ordered In0.5Ga0.5AlO3 (R3) | GGA-PBE | cell volume per atom 10.0 Å³ per atom
AlGa2As3 (Imm2) | GGA-PBE | E_form -0.40 eV atom⁻¹
Mg4Cl5F3 (P-43m) | r²SCAN | E_form -2.30 eV atom⁻¹
Sr2TiNbO6 (P4/mmm) | SevenNet-l3i5 (machine-learned potential) (remark: without LO-TO splitting) | highest optical phonon frequency at Γ 596 cm-1
Ge3Si3N8 (P-6) | HSE | calculated band gap Eg 4.76 eV
cubic CsGeBr3 | r²SCAN (remark: without LO-TO splitting) | highest optical phonon frequency at Γ 83 cm-1; vs experiment: CsGeBr3 (R3m): highest zone-centre phonon = 160 cm⁻¹ (powder, unpolarised Raman)
LaAlO3 (I4/mcm) | GGA-PBEsol | cell volume per atom 10.8 Å³ per atom; vs experiment: LaAlO3 (Pm-3m): volume = 11.11 Å³/atom (diffraction)
InLiSe (C2/m) | GGA-PBEsol | E_form -0.50 eV atom⁻¹
ordered Mg0.5Zn0.5O (P3m1), -3% equibiaxial strain in (0001) | GGA-PBE | mh* (harmonic average over directions) 1.012 m₀
CdI2, free-standing 2D crystal | GGA-PBEsol | lowest q = 0 optical phonon frequency ν_opt (minus sign if imaginary) 51.65 cm-1
ordered Cd0.4Zn0.6O (R3m) | MACE-MPA-0 (machine-learned potential) | cell volume per atom 14.1 Å³ per atom
LaLi (Pm-3m), using the LaMg cell parameters | DFT-LDA (remark: without LO-TO splitting) | highest optical phonon frequency at Γ 294 cm-1
ordered ZnSe0.8Te0.2 (I-4m2) | GGA-PBE | lattice constant a 4.127 Å | c lattice constant 29.04 Å | crystal density 5.172 g/cm3 | mean NN distance 2.511 Å | shortest Te–neighbor distance in the first coordination shell 2.629 Å | d_max from Te to its first coordination shell 2.629 Å
WC-type NbN, +1.5% equibiaxial strain in (0001) | SCAN | calculated band gap Eg 0.00 eV; vs experiment: unstrained NbN (Fm-3m): band gap = 0 eV (a metal, no gap)
Ni3Pd3In2 (R3m), at p = 3 GPa | r²SCAN | density of states within about 0.2 eV of the Fermi energy 0.626 states/eV per atom
ordered Mg0.5Zn0.5S (Cm) | GGA-PBEsol | cell volume per atom 20.9 Å³ per atom
CoNi4Si10 (I4/m), at p = 2.5 GPa | DFT-LDA | density of states within about 0.4 eV of the Fermi energy 0.222 states/eV per atom
LaAlNb2O8 (C2) | DFT-LDA | ⟨dNN⟩ (Al site, 8-fold coordination) 2.439 Å
CoCu2 (Fm-3m) | r²SCAN | density of states within about 0.2 eV of the Fermi energy 0.382 states/eV per atom | mean Fermi velocity ⟨vF⟩ 7.300 10⁵ m/s | spin polarization around the Fermi energy -28.45 % | largest single-site spin moment (m_max) 1.948 μB
CoAgCu (Imm2), at p = 9 GPa | GGA-PBEsol | d_max from Cu to its first coordination shell 2.834 Å | relative change in volume ΔV/V0 -4.973 %
LiGaMo2O8 (P-1), -1.2% equibiaxial strain in (010) | r²SCAN (remark: doubtful: two programs disagree under PBEsol) | calculated band gap Eg 3.83 eV
Au3In2Ag (C2/m), at 2 GPa | r²SCAN | density of states within about 0.2 eV of the Fermi energy 0.268 states/eV per atom
TiNiGePb (Pmn21) | MS2 (remark: doubtful: it includes the strain energy of another functional's geometry) | E_form -0.24 eV atom⁻¹
Hf4CN3 (I4/mmm), at p = 4 GPa | r²SCAN | relative change in volume ΔV/V0 -1.386 %
TiWN2 (P-6m2), P-6m2 order with 25% unlike pairs | DFT-LDA (remark: doubtful: it includes the strain energy of another functional's geometry) | E − E(P-6m2 order, 8% unlike pairs) -177.2 meV per atom
ScTaV2Re2 (Imm2) | optB88-vdW | E_form -0.31 eV atom⁻¹
Zn3Sn2Se2Te3 (I4mm), at 2 GPa | PET-OMat-S (machine-learned potential) | cell volume per atom 24.9 Å³ per atom
Ba3Al2Si2 (Immm), +1% biaxial strain in the (001) plane | PET-OMAD-S (machine-learned potential) | cell volume per atom 30.6 Å³ per atom; vs experiment: unstrained Ba3Al2Si2 (Immm): volume = 29.86 Å³/atom (diffraction)
Ge2Ga2Se5 (P-3m1) | revTPSS | density of states within about 0.2 eV of the Fermi energy 0.162 states/eV per atom
Zn2SeTe (R3m), +1.5% biaxial strain in the (0001) plane, other dimensions held | PET-OMat-S (machine-learned potential) (remark: without LO-TO splitting) | highest optical phonon frequency at Γ 191 cm-1
BiTeCl (P63mc) | MACE-MPA-0+D3(BJ) (machine-learned potential) (remark: without LO-TO splitting) | highest optical phonon frequency at Γ 215 cm-1
NaMg4Sc (F-43m) | GGA-PBEsol | cell volume per atom 24.7 Å³ per atom